formula & space group & lab value & method & remark & result \\
\hline
Ac$_2$AsO$_4$(N$_3$) & P$\bar{1}$, no. 2 & - & r2SCAN+rVV10 & - & lowest optical phonon frequency 44 cm-1; highest optical phonon frequency for q → 0 including the nonanalytic term 2229 cm-1; total bandwidth of hyperbolic dispersion 504 cm-1; lowest polar transverse optical phonon frequency ω$_{TO}$ 59 cm-1 \\
TiO(SeO4) & P21/c & - & r2SCAN meta-GGA & - & D$_{calc}$ 3.70 g cm⁻³; signed distance to the hull of all other phases (positive above) 40 meV/atom; cohesive energy E$_c$ 4.79 eV atom⁻¹ \\
Zr$_4$CoP & P4/mcc, no. 124 & - & r2SCAN+rVV10 & the magnetic order is undecided & magnetization M 0.01 Bohr magnetons per atom \\
KSc(SO$_4$)$_2$ & C2/m, no. 12 & - & r2SCAN meta-GGA & - & optical dielectric constant 2.50; lowest optical phonon frequency 62 cm-1; highest optical phonon frequency for q → 0 including the nonanalytic term 1295 cm-1; largest principal refractive index 1.60; largest principal Born effective charge of Sc 4.50 e \\
RaNbO$_3$ & Pm$\bar{3}$m, no. 221 & - & r2SCAN, for the best-conducting or the mean polarisation & - & lowest plasmon excitation energy (polarization-averaged or polarized along the best-conducting direction) 2.09 eV \\
MgCoH3 & Pm-3m & - & DFT (PBEsol) & - & wavenumber of the lowest optical phonon at the Γ point 189 cm-1; highest Γ-point phonon frequency without LO–TO splitting 1608 cm-1; frequency ω for in-phase motion of hydrogen and its periodic copies 1056 cm-1 \\
Bi$_4$Au$_2$O$_9$ & P$\bar{4}$2$_1$c, no. 114 & - & r2SCAN+rVV10 & - & magnetization M 0.00 Bohr magnetons per atom \\
La$_4$Pt$_3$ & I$\bar{4}$3d, no. 220 & - & DFT (PBEsol) & - & average volume per atom 26.1 A^3/atom \\
NaAlF$_4$ & Cmcm, no. 63 & - & r2SCAN+rVV10 & - & D$_{calc}$ 2.99 g cm⁻³; signed distance to the hull of all other phases (positive above) 7 meV/atom; cohesive energy E$_c$ 5.04 eV atom⁻¹ \\
Ni$_5$Ga$_3$ & Cmmm, no. 65 & - & a learned potential, quasi-harmonic to first order, on a structure that the potential relaxed and DFT didn't & - & average linear thermal expansion coefficient at room temperature (machine-learning potential) 13.4 ×10⁻⁶ K⁻¹; average Grüneisen parameter at room temperature from a machine-learning potential 2.03; (∂P/∂T)_V at room temperature from a machine-learned interatomic potential 6.72 MPa/K; α$_a$(300 K) from a machine-learned interatomic potential 21.0 ×10⁻⁶ K⁻¹; MLIP-predicted axial thermal expansion coefficient α$_b$ at room temperature -0.8 ×10⁻⁶ K⁻¹; thermal expansion coefficient along the c axis at room temperature from a machine-learned potential 20.0 ×10⁻⁶ K⁻¹ \\
NpRh3 & Pm-3m & - & DFT-LDA & - & absorption length at 30.4 nm (TDDFT) 11.0 nm; absorption length at 58.4 nm (TDDFT) 6.0 nm; 30.4 nm reflectivity calculated with time-dependent DFT 2.42 %; 58.4 nm reflectivity calculated with time-dependent DFT 15.2 % \\
YRh$_5$ & P6/mmm, no. 191 & volume 16.38 Å³/atom (diffraction) & DFT (PBEsol) & - & average volume per atom 16.3 A^3/atom \\
LaTaO$_4$ & Cmc2$_1$, no. 36 & - & r2SCAN+rVV10 & - & heat of formation -3.56 eV atom⁻¹ \\
BiB3O6 & R3 & BiB3O6 (C2): band gap 4.55 eV (single crystal) & HSE06 hybrid DFT & - & calculated energy gap 6.27 eV \\
AgTl & Pm-3m & - & r2SCAN meta-GGA & - & D$_{calc}$ 11.33 g cm⁻³; signed distance to the hull of all other phases (positive above) 158 meV/atom; cohesive energy E$_c$ 2.32 eV atom⁻¹; DOS at the Fermi level 0.32 per eV per atom \\
SrIn3 & P63/mmc & - & r2SCAN meta-GGA & - & planar-surface α$_s$ 29 %; quasi-static Q$_{LSPR}$ (−ε$_1$/ε$_2$) at 633 nm 0.92; reflectance R at λ = 633 nm 73 %; daylight transmittance at a film thickness of 10 nm 25 %; polarised reflectance contrast ΔR at 633 nm 16 points; ratio of the two largest principal plasma energies (smaller/larger) 0.74 \\
KZrO2 & R-3m & - & r2SCAN meta-GGA & - & average volume per atom 14.1 A^3/atom \\
CuRuO2 & R-3m & - & r2SCAN meta-GGA & - & transport spin polarisation P$_t$ (negative for minority spin) -100 %; smallest unscreened plasma frequency for any polarisation direction 0.98 eV; ω$_p$ (maximum over directions) 3.29 eV; ρ × λ 21.6 10⁻¹⁶ Ω m²; resistivity times electron mean free path along the axis where the product is smallest 15.0 10⁻¹⁶ Ω m²; ρλ along the worst axis 177.1 10⁻¹⁶ Ω m² \\
Pt2Si & I4/mmm & - & anisotropic Eliashberg theory in r2SCAN & - & anisotropic Eliashberg T$_c$ (r2SCAN) 0.3 K \\
Mo$_4$Ni$_3$Al$_5$B$_4$ & Pmmm, no. 47 & - & DFT (PBEsol) & - & D$_{calc}$ 6.73 g cm⁻³; DOS at the Fermi level 0.37 per eV per atom \\
Zr$_5$Al$_3$ & P6$_3$/mcm, no. 193 & Zr5Al3 (I4/mcm): formation enthalpy -384 kJ/mol (Knudsen effusion) & r2SCAN+rVV10 & - & heat of formation -0.39 eV atom⁻¹ \\
TcAlSi & C2/m, no. 12 & - & HSE06 hybrid DFT & - & calculated energy gap 1.01 eV \\
α-B2O3 & P3121 & - & r2SCAN meta-GGA & - & ε$_∞$ (r2SCAN) 2.69 \\
LiBH3 & C2/m & - & r2SCAN meta-GGA & - & average volume per atom 7.2 A^3/atom \\